Computed values

At the SevenNet-0 (machine-learned potential) level, KLiNb₂O₆ (R3) shows an energy of formation of -2.45 eV per atom.

According to AM05, ZrTi₃Nb₂N₆ (P4/mmm) (uniaxial strain ε = +4.5% along [100]) has a density of states within about 0.4 eV of the Fermi level of 0.465 states/eV per atom.

At the DFT-PBE level, Au₅PdSn₆ (P3̄m1) shows a volume of 23.2 Å³ per atom.

According to DFT-PBEsol, ScPb₂AsS₆ (Fm3̄m) has an energy of formation of -0.40 eV per atom.

According to DFT-PBEsol, zinc-blende ZnSe ((110) in-plane biaxial strain of -2.25%, no out-of-plane cell relaxation) has a theoretical smallest direct gap of 1.351 eV. In the lab, unstrained ZnSe (F-43m) shows a band gap of 2.7 eV (bulk).

According to DFT-PBEsol, TiNbN2 (P4/mmm) (-2.4% biaxial strain in the (001) plane) has a density of states within about 0.2 eV of the Fermi level of 0.430 states/eV per atom, a mean Fermi velocity of 8.015 10⁵ m/s, an energy relative to the unstrained cell of 28.41 meV/atom and a mean in-plane stress, positive in tension of -20.34 GPa.

At the PBE+D3(BJ) level, Ti2Re2Se7Te (Pm) shows a volume of 20.7 Å³ per atom.

At the DFT-r2SCAN level, CuPt-ordered Ga2AsSb (R3m) (-3% uniaxial strain along [0001]) shows a volume of 25.3 Å³ per atom.

At the MACE-MPA-0 (machine-learned potential) level, ZrHfO₄ (P4̄m2) shows a volume of 11.5 Å³ per atom.

According to DFT-PBE, YScInN₃ (Cm) (remark: doubtful) has a hole mass (harmonic mean over directions) of 0.403 m_e.

At the revTPSS level, Pt₂NiCd (C2/m) shows a density of states within about 0.2 eV of the Fermi level of 1.013 states/eV per atom and a mean Fermi velocity of 3.253 10⁵ m/s.

At the MACE-MPA-0 (machine-learned potential) level, MgTiO3 (P4mm) shows a volume of 13.1 Å³ per atom. As measured, MgTiO3 (R-3) has a volume of 10.25 Å³/atom (diffraction).

According to MACE-MPA-0+D3(BJ) (machine-learned potential), Pb2HfZrO6 (P4/mmm) (at 3 GPa) (remark: without LO-TO splitting) has a top optical phonon of 781 cm⁻¹.

At the PET-MAD-S 1.6 (machine-learned potential) level, Cd₆SeTe₅ (Cm) shows a lowest optical phonon at the zone centre (negative if imaginary) of 27.77 cm⁻¹.

According to DFT-PBE, Nb₂CSi (Pmmn) (with the lattice vectors of Hf₂CSi) has a density of states within about 0.2 eV of the Fermi level of 0.559 states/eV per atom.

According to CHGNet 0.3.0 (machine-learned potential), TiPtAl₂ (Fm3̄m) (uniaxial strain ε = +0.5% along [110]) has a volume of 14.9 Å³ per atom.

At the revTPSS level, ZrSiO₄ (P2) (remark: doubtful: it includes the strain energy of another functional's geometry) shows an energy of formation of -2.96 eV per atom. Measurements on ZrSiO4 (zircon, I41/amd) find a formation enthalpy of -2033.4 kJ/mol, or -3.5125 eV/atom.

At the vdW-DF2 level, PtPd₃SiGe₃ (Pm) shows a theoretical band gap of 0.00 eV.

At the DFT-PBEsol level, AgF (Pm3̄m) (remark: without LO-TO splitting) shows a top optical phonon of 154 cm⁻¹. When AgF (NaCl structure, Fm-3m) is measured, the zone-centre TO phonon is 5.1 THz.

According to DFT-PBEsol, a sheet of PtS2 has an ionization potential of 6.36 eV.

According to MACE-MPA-0 (machine-learned potential), Mg₂Cu₃O₅ (Imm2) has a volume of 12.0 Å³ per atom.

At the revTPSS level, CoAl (R-3m) (C2/m order) shows a net moment of 0.40 μB per atom.

At the DFT-PBE level, phenacite-type Ge₃N₄ (under biaxial strain of -1% in the (0001) plane) (remark: doubtful) shows a hole mass (harmonic mean over directions) of 1.763 m_e and an energy relative to the unstrained cell of 3.113 meV/atom.

According to DFT-PBEsol, In₂Ge₂O₇ (Fd3̄m) (under an applied pressure of 3 GPa) has a volume of 10.4 Å³ per atom. Experimentally, In2Ge2O7 (C2/m) at ambient pressure has a volume of 12.73 Å³/atom (300 K, diffraction).

According to SevenNet-0+D3(BJ) (machine-learned potential), MgZnF₄ (P4̄2₁m) (under biaxial strain of -1% in the (001) plane) has an energy relative to the unstrained cell of 1.122 meV/atom and a mean in-plane stress, positive in tension of -1.583 GPa.

According to PET-MAD-S 1.6 (machine-learned potential), Cd₄SSeTe₂ (P2/m) (remark: without LO-TO splitting) has a top optical phonon of 181 cm⁻¹.

According to CHGNet 0.3.0 (machine-learned potential), SnSi₃ (R3m) (uniaxially strained by +3% along [0001], zero transverse strain) (remark: without LO-TO splitting) has a top optical phonon of 320 cm⁻¹.

At the DFT-PBE level, W₂MoO₉ (Cmmm) (remark: doubtful: it includes the strain energy of another functional's geometry) shows an energy of formation of -2.02 eV per atom.

At the PBE+U level, K₂MnSi₂O₆ (C222₁) shows a theoretical gap between filled and empty bands at the mesh's k-points, which can be wider than the band gap (0 if under 0.1 eV) of 2.93 eV.

According to Stillinger-Weber (force field), zinc-blende HgS has a volume of 25.1 Å³ per atom. Experiment gives it a volume of 25.05 Å³/atom (diffraction).

According to DFT-PBEsol, tetragonal SrZrO₃ (I4/mcm) has a density of 5.481 g/cm³, a mean distance to the nearest neighbour of 2.187 Å, a lattice constant a of 5.744 Å, a lattice constant c of 8.332 Å and a shortest distance from Zr to another atom of 2.083 Å. Experimentally, SrZrO3 (I4/mcm) has a density of 5.3 g/cm³ (tetragonal perovskite, 1173 K, theoretical density) and a = 5.85, c = 8.295 Å (tetragonal, high-temperature form, above 900 C).

According to DFT-PBE, W₃MoSe₈ (Pmm2) (uniaxial strain ε = +1.2% along [010]) has a hole mass (harmonic mean over directions) of 0.870 m_e.